crystal; space group; system; theory; remark; result; experiment
LaAgSb2; P4/nmm; -; B3LYP; -; V/N 28 A^3/atom; -
tetragonal BaTiO₃; -; -; r2SCAN0; -; "unit cell dimension a 3.946 Å; c-axis lattice parameter 4.090 Å"; a = 3.992, c = 4.032 Å (tetragonal perovskite)
CuAs2O4; P42/mbc; -; r2SCAN; -; "elastic constant C33 162 GPa; elastic constant C66 24.4 GPa"; -
zinc-blende GaP; F-43m; -; rev-vdW-DF2; -; "longitudinal wave velocity v_l 6.01 km s⁻¹; transverse acoustic velocity 3.55 km s⁻¹; θ_Debye 424 K"; longitudinal speed of sound 6.33 km/s, transverse speed of sound 3.75 km/s, Debye temperature 446 K (300 K)
xenotime YbPO₄; -; -; LDA; -; V/N 11 A^3/atom; volume 11.52 Å³/atom (diffraction)
monoclinic LaSbS₂Br₂; P2₁/c; -; r2SCANh; -; computed min. direct gap 3.16 eV; -
orthorhombic EuGa₂Se₄; Fddd; -; r2SCAN+D4; -; V/N 26 A^3/atom; volume 26.18 Å³/atom (diffraction)
YAg2; I4/mmm; -; r2SCANh; -; V/N 21 A^3/atom; -
hexagonal Yb₂Ni₁₂P₇; P6̄; -; PBE; -; E_f -0.7 eV/atom; -
tetragonal NaInTe₂; I4/mcm; based on the r²SCAN-rVV10 crystal structure; PBE0; -; computed min. direct gap 2.17 eV; -
orthorhombic Li₂GeO₃; Cmc2₁; -; r2SCAN+D3; without LO-TO splitting; highest optical phonon frequency at Γ 817 1/cm; -
NbFeSb; F-43m; -; BEEF-vdW; -; magnetization M 0.0 Bohr magnetons per atom; -
Tl4Nb2S11; P-1; -; revTPSS; -; computed min. direct gap 1.31 eV; -
spinel CdCr₂Se₄; Fd3̄m; -; r2SCAN+D3, with HSE06's ε∞; D3 may have made this false; total (electronic + ionic) dielectric constant 11; static permittivity 10.28 (spinel, 300 K)
diopside (CaMgSi2O6); C2/c; -; LDA; -; E_f -3.3 eV/atom; formation enthalpy -3201.5 kJ/mol (diopside, 298.15 K)
cubic BaSnO₃; Pm3̄m; r2SCAN-optimized structure; PBE0; -; computed min. direct gap 3.66 eV; smallest direct gap 3.5 eV (single crystal, onset of direct absorption, approximate, ellipsometry)